Within PBEsol, Ga2PSb (P3m1) (P3m1 order with 25% unlike pairs) is found to have an average volume per atom of 24.2 Å³/atom. 1T-TaS2 (P-3m1) was studied in SCAN+rVV10, where its average volume per atom equals 19.2 Å³/atom. In the lab, TaS2 (Fmm2) shows a volume of 35.06 Å³/atom (diffraction). CoNi3Pt4 (#139) (at p = 3 GPa) was studied in PBEsol, where its average volume per atom equals 12.7 Å³/atom. Within MACE-MPA-0 (machine-learned potential), strontium hafnium selenide (SrHfSe3) (#140) is found to have an average volume per atom of 27.2 Å³/atom. Within PET-OMat-S (machine-learned potential), CoMoNi2Si5 (#44) ((100) plane strained biaxially by +1%) is found to have an average volume per atom of 13.8 Å³/atom. Within r2SCAN, Ga2GeS4 (#119) is found to have an average volume per atom of 18.8 Å³/atom. C9Fe3O9Te2 (#2) (at p = 1 GPa) was studied in r²SCAN+rVV10+SOC, where its average volume per atom equals 15.2 Å³/atom. Experiment gives C9Fe3O9Te2 (P-1) at ambient pressure a volume of 17.23 Å³/atom (diffraction). BaTeCl (C2/m) was studied in LDA, where its average volume per atom equals 31.7 Å³/atom. Within PET-OMat-S (machine-learned potential), chalcopyrite cadmium tin phosphide is found to have an average volume per atom of 26.2 Å³/atom. Within r2SCAN, Al5Ru6Si (#65) is found to have an average volume per atom of 13.1 Å³/atom. Within PBEsol, CsHSn (#11) is found to have an average volume per atom of 32.3 Å³/atom. P2ScZr (#166) was studied in PBEsol, where its average volume per atom equals 18.0 Å³/atom. Within MACE-MPA-0+D3(BJ) (machine-learned potential), IGZO (InGaZnO4) (#160) is found to have an average volume per atom of 12.0 Å³/atom. Within r2SCAN, Al2Ga2Lu (#139) ((001) plane strained biaxially by -1%) is found to have an average volume per atom of 18.1 Å³/atom. AgCuIn2Te4 (#121) was studied in r2SCAN, where its average volume per atom equals 32.1 Å³/atom. BrIO8Rb2 (#119) (at p = 10 GPa) was studied in r2SCAN, where its average volume per atom equals 15.3 Å³/atom. Within r²SCAN+D3(BJ)-ATM, C12H8N2Se4 (#2) is found to have an average volume per atom of 12.5 Å³/atom. Within PBEsol, NiRu9 (#187) ((0001) plane strained biaxially by -3.6%) is found to have an average volume per atom of 12.4 Å³/atom. Within PET-MAD-S 1.6+D3(BJ) (machine-learned potential), 21R-SiC (R3m) is found to have an average volume per atom of 10.2 Å³/atom. When SiC (P3m1) is measured, the volume is 10.34 Å³/atom (diffraction). Within HSE06, As2Ni2Yb (#139) ((100) plane strained biaxially by +2%) is found to have an average volume per atom of 16.5 Å³/atom. Ta4Ru2NiPdSn4 (I-4) was studied in HSE06, where its average volume per atom equals 19.0 Å³/atom. Within LAK, calcium orthostannate (Ca2SnO4) (#55) ((010) plane strained biaxially by +1.5%) is found to have an average volume per atom of 13.5 Å³/atom. In the lab, unstrained Ca2SnO4 (Pbam) shows a volume of 13.02 Å³/atom (diffraction). In4Al3N7 (R3m) was studied in PBEsol, where its average volume per atom equals 10.7 Å³/atom. Within HSE06, gamma-TiAl (P4/mmm) is found to have an average volume per atom of 16.0 Å³/atom.